We ran DFT-r2SCAN on Ta2Nb5 [C2/m] and found that its V/N is 18 Å³ per atom.

We ran DFT (LDA) on Ni [Pm-3n] and found that its density of states within about 0.2 eV of the Fermi energy is 2.055 states/eV per atom, its spin polarisation near the Fermi level is -79.52 % and its max. atomic spin moment m_s is 0.621 Bohr magnetons. Measurements on Ni (Fm-3m) find an ordered moment of 0.6 μB (for Ni, reduced to saturation at 0 K).

When Y2Pt4ZnGa3 [P-4m2] (uniaxially strained by -3.6% along [110]) is calculated with DFT-r2SCAN, the strain averaged over the two transverse directions is 1.214 %.

When CrPt2 [Cm] is calculated with DFT-r2SCAN (remark: doubtful), the ΔE_f is -0.1 eV per atom.

When FeCoMn [Pnma] is calculated with optB86b-vdW, the density of states within about 0.4 eV of the Fermi energy is 1.264 states/eV per atom.

When TaCuAl [Imma] is calculated with MACE-MPA-0 (machine-learned potential), the ΔE_f is -0.3 eV per atom.

We ran WC on CsCl-type RhIn (-1.5% (001) biaxial strain) (remark: doubtful) and found that its ΔE vs. the undeformed cell is -3.805 meV atom⁻¹.

We ran DFT-PBEsol on FeCo2PtN [P4/mmm] (at p = 6 GPa) and found that its a-axis length is 3.713 angstrom, its unit-cell edge length c is 3.788 angstrom, its mass density is 12.17 g/cm³, its nearest-neighbor distance averaged over all atoms is 2.018 angstrom, its distance from cobalt to the closest atom in its first coordination shell is 1.856 angstrom and its longest Co–X distance (X = first-shell neighbor) is 1.856 angstrom.

When Pb2Ge3Se5 [R-3m] is calculated with DFT-PBEsol, the V/N is 24 Å³ per atom.

When HoPo [I4/mmm] (+3% (001) biaxial strain) is calculated with DFT (LDA), the calculated bandgap is 0.0 eV.

We ran DFT-HSE06 on Cd4OTe3 [P3m1] and found that its calculated direct gap E_g,dir is 0.444 eV and its directionally averaged hole effective mass (harmonic mean) is 0.224 m_0.

We ran DFT-r2SCAN on Na2CN2 [C2/m] (+1% (001) biaxial strain) (remark: doubtful: the differences between the cells may be largely numerical noise or rounding) and found that its calculated bandgap is 3.9 eV.

When Y3Sc3B2N8 [R3m] is calculated with DFT-PBEsol, the V/N is 11 Å³ per atom.

We ran DFT-HSE06 on CoAg [R-3m] (at 4 GPa) and found that its calculated bandgap is 0.0 eV.

When TaRhNi2 [P4/mmm] is calculated with DFT-HSE06, the lowest zone-center optical phonon frequency (negative if imaginary) is 110.7 1/cm.

When Nb4C3P [R-3m] is calculated with PET-OMat-S (machine-learned potential), the G_H is 113.7 GPa, the Hill Young's modulus E_H is 293.6 GPa, the elastic constant C11 is 396.8 GPa, the elastic constant C12 is 133.6 GPa, the elastic constant C13 is 177.3 GPa and the elastic constant C33 is 345.5 GPa.

We ran PET-MAD-S 1.6 (machine-learned potential) on Tl2PbBr4 [C2/m] and found that its V/N is 37 Å³ per atom.

We ran DFT-PBEsol on Nb2Ni2In [P4/mbm] and found that its ΔE_f is -0.2 eV per atom.

When Co2PtNi [Amm2] (-1.5% (100) biaxial strain) is calculated with DFT-PBEsol, the magnetization M is 1.2 μB/atom.

When Ni2AgCu4 [Imm2] is calculated with PET-OMat-S (machine-learned potential), the V/N is 12 Å³ per atom.

When Fe3Ir2PdNi6 [Pmm2] ((001) biaxial strain, ε_∥ = +2.4%, ε_⊥ = 0) is calculated with DFT-HSE06, the density of states within about 0.4 eV of the Fermi energy is 0.297 states/eV per atom, the spin polarisation near the Fermi level is -0.37 % and the max. atomic spin moment m_s is 3.605 Bohr magnetons.

We ran DFT-HSE06 on MoSn3Se8 [P3m1] (remark: doubtful) and found that its density of states within about 0.4 eV of the Fermi energy is 0.136 states/eV per atom.

When Cr2VNb2N5 [P-1] (P-1 ordered phase) is calculated with DFT-PBEsol (remark: doubtful), the max. atomic spin moment m_s is 1.946 Bohr magnetons.

We ran DFT-r2SCAN on Ba2In5Al3 [P-4m2] (+1.5% (001) biaxial strain) and found that its a-axis length is 4.913 angstrom, its unit-cell edge length c is 11.62 angstrom, its mass density is 5.505 g/cm³, its nearest-neighbor distance averaged over all atoms is 2.996 angstrom, its distance from aluminum to the closest atom in its first coordination shell is 2.730 angstrom and its longest Al–X distance (X = first-shell neighbor) is 2.824 angstrom.